Simulation summary

Calculations on Al₂SSe₂ (I4₁md) with PBEsol yield a static dielectric constant of 7.2. Calculations on CaC₂ (calcium acetylide) (I4/mmm) (at 2 GPa) with PBEsol yield a static dielectric constant of 9.5. With r²SCAN, we obtain for Cs₂UO₂Cl₄ (cesium uranyl tetrachloride) (C2/m) (+0.75% biaxial strain in the (001) plane) a static dielectric constant of 6.2. Calculations on β-silicon nitride (-2.4% uniaxial strain along [0001]) with PBEsol yield a static dielectric constant of 8.2. In the lab, unstrained Si3N4 (β, P63/m) shows a static permittivity of 7.9 (ceramic, 298 K). Calculations on wurtzite lithium bromide (at 4.5 GPa) with PBEsol yield a static dielectric constant of 4.3. In experiments on LiBr (Fm-3m) at ambient pressure, the static permittivity is 13.25. Calculations on NaAlSiO4 (I-4) with PBEsol yield a static dielectric constant of 5.4. Experimentally, NaAlSiO4 (nepheline, P63) has a static permittivity of 6.2 (at 50 Hz). Calculations on PbSbAsO6 (P312) with PBEsol yield a static dielectric constant of 17.4. With PBEsol, we obtain for CuAlF₄ (P4̄3m) (at 4 GPa) (remark: doubtful) a static dielectric constant of 14.5. With PBEsol, we obtain for LiNbFeSn (F4̄3m) a static dielectric constant of 53.6. Calculations on CaSrSTe (R3m) with PBEsol yield a static dielectric constant of 12.4. With PBEsol, we obtain for K₂Mg₂SbBi (P4mm) (remark: doubtful) a static dielectric constant of 14.1. Calculations on NaSrGeNbO₆ (F4̄3m) with PBEsol yield a static dielectric constant of 32.8. Calculations on K₄Cu₂PSb (Amm2) with PBEsol (remark: doubtful) yield a static dielectric constant of 11.7. With PBEsol, we obtain for ordered Mg₀.₂₅Zn₀.₇₅Se (P3m1) a static dielectric constant of 9.5. Calculations on Li₃N (lithium nitride) (P6/mmm) (+2.4% biaxial strain in the (0001) plane) with PBEsol (remark: doubtful) yield a static dielectric constant of 12.0. Experiment gives unstrained Li3N (P6/mmm) a static permittivity of 10.5 (in the basal plane, infrared reflectivity). Calculations on Cu₃ClI₂ (Imm2) with PBEsol (remark: doubtful) yield a static dielectric constant of 8.2. With PBEsol, we obtain for Na₂CdBr₄ (Cmmm) a static dielectric constant of 6.4. With LDA, we obtain for c-boron nitride (+2% biaxial strain in the (111) plane) a static dielectric constant of 6.9. In the lab, unstrained BN (cubic, F-43m) shows a static permittivity of 7.1 (300 K, IR reflectivity). With GAM, we obtain for MgCd₂ZnTe₄ (P4̄2m) (remark: doubtful) a static dielectric constant of 12.4. Calculations on α-YDS (P1̄) (-0.5% uniaxial strain along [001]) with r²SCAN yield a static dielectric constant of 12.8. With PBEsol, we obtain for Cs₂AgBiBr₆ (CABB) (Fm3̄m) (at 1.5 GPa) a static dielectric constant of 13.3. With PBEsol, we obtain for GeSiO4 (C2221) (+1.5% biaxial strain in the (010) plane) a static dielectric constant of 4.7. With PBEsol, we obtain for AgNCO (R3m) a static dielectric constant of 6.6. Calculations on MgAt₂ (I4̄2d) with PBEsol yield a static dielectric constant of 6.3.